formula, symmetry, system, theory, remark, result, lab value
MgCdZn2O4, Pm, -, DFT (PBEsol), doubtful, long-wavelength refractive index (mean over directions) 2.268, -
RbAg2PS4, I-42m, on the lattice of KAg2PS4, DFT (PBEsol), without LO-TO splitting, highest zone-center phonon 523 cm⁻¹, -
Mo4AlGeC2, P-6m2, -1.2% biaxial strain in the (10-10) plane, r²SCAN+rVV10, -, "density of states within about 0.2 eV of the Fermi level 0.523 states/eV per atom; energy relative to the unstrained cell 4.735 meV/atom; mean in-plane stress, positive in tension -4.932 GPa", -
Cu2CdSiTe4, Ama2, -, B3PW91, -, onset of strong absorption (10 per μm) 2.180 eV; reflectance at 589 nm 32.19 %; refractive index at 589 nm 3.576; extinction coefficient at 589 nm 0.391; refractive index at 193 nm 2.290; extinction coefficient at 193 nm 2.207, -
Si2H6Cl5SeTa, Cmc2_1, -, rVV10, without LO-TO splitting, highest zone-center phonon 2242 cm⁻¹, -
FeNi2B, Pnma, +0.5% biaxial strain in the (001) plane, SevenNet-0 (machine-learned potential), -, "energy relative to the unstrained cell 0.336 meV/atom; mean in-plane stress, positive in tension 1.105 GPa", -
C6Br6, P21/c, -, DFT (LDA), -, calculated band gap 2.18 eV, -
Nb2SSeTe2, P3m1, +0.5% biaxial strain in the (0001) plane, rVV10, -, "density of states within about 0.4 eV of the Fermi level 0.783 states/eV per atom; energy relative to the unstrained cell 0.598 meV/atom; mean in-plane stress, positive in tension 0.720 GPa", -
Ti3NiS6, R-3, -, PBEsol+DMFT, -, largest lasting moment of a d shell in the paramagnet 0.315 μB; largest instantaneous moment of a d shell 1.503 μB; mass enhancement of the quasiparticles 1.452, -
Rb3Nb2S11, C2/c, -, DFT (LDA), doubtful, hole mass (harmonic mean over directions) 7.533 m_e, -
Sn4HgSeTe4, I4mm, +1.5% shear strain between [110] and [001], hybrid DFT (HSE06), -, density of states within about 0.2 eV of the Fermi level 0.221 states/eV per atom, -
SnSiAs2, I-42d, -, mBEEF, -, density of states within about 0.2 eV of the Fermi level 0.116 states/eV per atom, -
WHfSSe2Te, P3m1, -, r²SCAN+rVV10, -, density of states within about 0.4 eV of the Fermi level 0.245 states/eV per atom, -
B5N3PAs, Imm2, -, DFT (r2SCAN), -, volume 8.3 Å³ per atom, -
rock salt CdS, Fm-3m, -, DFT (PBEsol), -, volume 19.7 Å³ per atom, CdS (F-43m): volume = 24.81 Å³/atom (diffraction)
C4H10Cl2N10Zn, C2/c, -, MS1, -, calculated smallest direct gap 4.848 eV, -
Pd2Si, P6_3/mmc, -, SevenNet-l3i5 (machine-learned potential), -, formation energy -0.54 eV per atom, Pd2Si (P-62m): formation enthalpy = -240 kJ/mol (298 K)
LuCo5, P6/mmm, -, PET-OMat-S (machine-learned potential), without LO-TO splitting, highest zone-center phonon 292 cm⁻¹, -
ScHfN, P-6m2, at 2.5 GPa, DFT (r2SCAN), -, calculated band gap 0.00 eV, -
TmAuGe, P6_3mc, -, SevenNet-l3i5 (machine-learned potential), -, volume 20.7 Å³ per atom, -
GdCuOSe, P4/nmm, -, SevenNet-0 (machine-learned potential), -, volume 17.0 Å³ per atom, -
Sr2CuO2ClBr, I4mm, -, MACE-MPA-0 (machine-learned potential), -, lowest optical phonon at the zone centre (negative if imaginary) 68.67 cm⁻¹, -
NbPbAs, P4/nmm, -, hybrid DFT (HSE06), -, density of states within about 0.2 eV of the Fermi level 0.326 states/eV per atom, -
FeAg2CuO4, P2/m, -, MACE-MPA-0 (machine-learned potential), -, volume 12.6 Å³ per atom, -